Simulation summary

* LuInSe2 in R3m, -1% biaxial strain in the (0001) plane: HISS (remark: without LO-TO splitting) ω_max(Γ) 174 1/cm
* Cs2SrCaI2Br4 in I4/mmm: HSE06 (remark: without LO-TO splitting) ω_max(Γ) 199 1/cm
* SrAg2PbCl6 in R-3, +1.5% uniaxial strain along [1-100], other dimensions held: PBEsol (remark: without LO-TO splitting) ω_max(Γ) 223 1/cm
* GeO2 in Ima2, +2% uniaxial strain along [100], other dimensions held: r2SCAN (remark: without LO-TO splitting) ω_max(Γ) 985 1/cm [experimental value: unstrained GeO2 (rutile-type, P42/mnm): highest zone-centre phonon = 873 cm⁻¹ (300 K, micro-Raman spectroscopy)]